Calculations on BeCl₂ (P3₁21) with PET-OMAD-S (machine-learned potential) yield a volume of 21 Å³ per atom. In experiments on BeCl2 (Ibam), the volume is 22.58 Å³/atom (diffraction).

With PET-OMAD-S (machine-learned potential), we obtain for AlSb (F-43m) a volume of 29 Å³ per atom. In experiments on AlSb (F-43m), the volume is 28.86 Å³/atom (diffraction).

With rigid-ion Morse (force field), we obtain for MgZnO2 (P-6m2) (-1% biaxial strain in the (0001) plane) a volume of 11 Å³ per atom.

With r2SCAN meta-GGA, we obtain for TiAg2Al (P4mm) a volume of 17 Å³ per atom.

With PET-OMAD-S+D3(BJ) (machine-learned potential), we obtain for AlBNAs (R3m) (-1% uniaxial strain along [0001]) a volume of 12 Å³ per atom.

Calculations on half-Heusler LiAlSi ((110) in-plane biaxial strain of +2%) with PBEsol+D3(BJ) yield a volume of 17 Å³ per atom. In experiments on unstrained LiAlSi (F-43m), the volume is 17.38 Å³/atom (diffraction).

Calculations on MgGa₂GeN₄ (I4̄) with PET-OMAD-S (machine-learned potential) yield a volume of 12 Å³ per atom.

Calculations on Li₂O (Fm3̄m) with r2SCAN meta-GGA yield a volume of 8 Å³ per atom. As measured, Li2O (Fm-3m) has a volume of 8.23 Å³/atom (diffraction).

With DFT (PBEsol), we obtain for ordered Mg₀.₇₅Zn₀.₂₅Se (P4̄3m) a volume of 25 Å³ per atom.

Calculations on Al₂BSb₃ (P3m1) with DFT-LDA yield a volume of 25 Å³ per atom.

With PET-MAD-S 1.6+D3(BJ) (machine-learned potential), we obtain for rock-salt SrO (Fm-3m) (-1% biaxial strain in the (111) plane) a volume of 17 Å³ per atom. Experiment gives unstrained SrO (Fm-3m) a volume of 17.18 Å³/atom (diffraction).

Calculations on ZnTe (F-43m) (at 4.5 GPa) with PET-OMAD-S (machine-learned potential) yield a volume of 26 Å³ per atom. In experiments on ZnTe (F-43m) at ambient pressure, the volume is 28.22 Å³/atom (diffraction).

Calculations on zincblende GaAs ((001) in-plane biaxial strain of +2.4%) with PET-MAD-S 1.6 (machine-learned potential) yield a volume of 23 Å³ per atom. Experiment gives unstrained GaAs (F-43m) a volume of 22.59 Å³/atom (diffraction).

With rVV10, we obtain for Cu₂Al₃ (P3̄m1) ((0001) in-plane biaxial strain of +1%) a volume of 15 Å³ per atom.

With PET-OMat-S+D3(BJ) (machine-learned potential), we obtain for hawleyite (CdS) (+1.2% [111] uniaxial strain) a volume of 25 Å³ per atom. In the lab, unstrained CdS (F-43m) shows a volume of 24.81 Å³/atom (diffraction).

With PET-OMAD-S (machine-learned potential), we obtain for B2 IrAl (Pm3̄m) a volume of 13 Å³ per atom.